Calculated properties

1. In2GaSbAs2 in No. 156: PBEsol electronic density of states near the Fermi level (within about 0.2 eV) 0.080 states/eV per atom
2. Zr2CO (110) surface in No. 123, 6.9 Å film: PBE electronic density of states near the Fermi level (within about 0.2 eV) 0.388 states/eV per atom
3. HfPtS4 in No. 10, two-dimensional structure, 1 layer: HSE06@PBE (remark: doubtful: the cell's symmetry or starting geometry may have kept it from a lower structure) calculated lowest direct band-gap energy E_dir 2.101 eV
4. ordered Mg0.5Cd0.5Te (110) surface in No. 122, 4.6 Å film: PBEsol ionization potential (IP) 5.7 eV
5. half-Heusler YNiBi, neutral Bi_Y center, 24-atom cell, from the pure elements: PET-OMat-S (machine-learned potential) defect formation enthalpy ΔHf 2.9 eV
6. In2Al5 (11-20) surface in No. 166, 6.2 Å film: PBE ⟨dNN⟩ 2.818 angstrom, geometric slab thickness excluding atomic radii 5.303 angstrom, shortest interatomic contact 2.701 angstrom
7. ordered Sn0.125Si0.875C in No. 6, neutral V_Si center (site 7 of 7), 32-atom cell, from the pure elements: PBEsol defect formation enthalpy ΔHf 7.3 eV
8. ilmenite-type LiNbO3 in R-3, (0001) surface, 4.7 Å film: MACE-MPA-0 (machine-learned potential) E_surf 0.4 J m⁻²
9. LaH2F in P6/mmm, O substituting for H, 12.5% O: PBE (remark: doubtful) total spin magnetic moment of the cell 0.125 μ_B, largest atomic spin magnetic moment 0.048 μ_B
10. ordered PdSe0.5S1.5 in No. 7: PBEsol average distance from Se to its 3 nearest neighbors 2.364 angstrom
11. ordered W0.5Mo0.5N (100) surface in No. 44, 4.3 Å film: optB88-vdW electron work function 4.6 eV
12. HfZr2N3 in No. 164, F_N center (next to 6 Zr), 8.33% F: LDA a-axis length 3.193 angstrom, cell length c 7.862 angstrom, ⟨d⟩ from the doped site to its 6 NNs 2.391 angstrom, volume change per atom 0.965 %
13. TiMo3S6Se2 in No. 8: PBE+D3(BJ) V/N 18 Å^3/atom
14. rock-salt scandium monosulphide: SCAN electronic density of states near the Fermi level (within about 0.2 eV) 0.486 states/eV per atom, average Fermi velocity 7.842 10⁵ m/s
15. zinc-blende gallium(III) antimonide (110) surface in No. 216, 11.0 Å film: PET-OMat-S (machine-learned potential) E_surf 0.4 J m⁻²
16. Ge3SSeTe (010) surface in No. 8, 8.0 Å film: LDA ionization potential (IP) 5.1 eV
17. GaAl2P3 in No. 119: PBE V/N 21 Å^3/atom
18. HfZrTi2O8 in Pm, neutral H interstitial, 24-atom cell, from the pure elements: PBE (remark: doubtful: it includes the strain energy of another functional's geometry) defect formation enthalpy ΔHf 0.9 eV
19. MoSi2-type Hf2Cu (001) surface in No. 139, 16.5 Å film: PBEsol E_surf 2.8 J m⁻²
20. CsCl-type iron monoaluminide (110) surface, 10.1 Å film: LDA electronic density of states near the Fermi level (within about 0.2 eV) 1.073 states/eV per atom, spin polarization near the Fermi level -55.37 %, largest atomic spin magnetic moment 1.665 μ_B
21. Bi3As5 in No. 160, Ge_As center (next to 3 Bi), 10% Ge: PBE a-axis length 8.231 angstrom
22. CsCl-type FeCo: PBE V/N 11 Å^3/atom [measured: volume = 11.66 Å³/atom (diffraction)]
23. lead monosulfide, film with its surfaces parallel to the (001) planes, about 12 Å thick, with Hg for the outermost Pb: rev-vdW-DF2 calculated energy gap 0.0 eV
24. GeBiTe2 in P2/m, (110) surface, 9.2 Å film: PBEsol calculated energy gap 0.0 eV